Ru2Rh3 in P-3m1
functional: r2SCAN
shear modulus μ: 174 GPa
modulus of elasticity: 437 GPa

Mn11SiO24 in Pmmm
functional: r²SCAN+U
shear modulus μ: 126.8 GPa
modulus of elasticity: 326 GPa

CuAu-ordered CuAlSe2 in P-4m2
functional: r2SCAN
shear modulus μ: 31 GPa
modulus of elasticity: 81 GPa

AlB2-type CaGa₂ in P6/mmm, no. 191
functional: r2SCAN
shear modulus μ: 35 GPa
modulus of elasticity: 85 GPa

spinel cadmium iron oxide in Fd3̄m, no. 227
functional: r2SCAN
shear modulus μ: 48 GPa
modulus of elasticity: 131 GPa

caustic soda in Pbcm, no. 57
functional: r2SCAN
shear modulus μ: 26 GPa
modulus of elasticity: 66 GPa

Hf₄N₃ in R3̄m, no. 166
functional: r2SCAN
shear modulus μ: 150.7 GPa
modulus of elasticity: 373 GPa

A15 V₃Sb
functional: r2SCAN
shear modulus μ: 86 GPa
modulus of elasticity: 225 GPa

Co3TeO6 in R3
functional: r²SCAN+U
shear modulus μ: 63 GPa
modulus of elasticity: 169 GPa

Re₂NiBe₂Si in Cmcm, no. 63, treated as non-magnetic
functional: r2SCAN
shear modulus μ: 177 GPa
modulus of elasticity: 440 GPa

RbAu₃Te₂ in P3̄m1, no. 164
functional: r²SCAN+rVV10
shear modulus μ: 7 GPa
modulus of elasticity: 19 GPa

calcium metastannate in R3̄, no. 148
functional: r2SCAN
shear modulus μ: 61.5 GPa
modulus of elasticity: 161 GPa
experiment: CaSnO3 (Pnma): shear modulus = 89.3 GPa (powder, ultrasonic interferometry)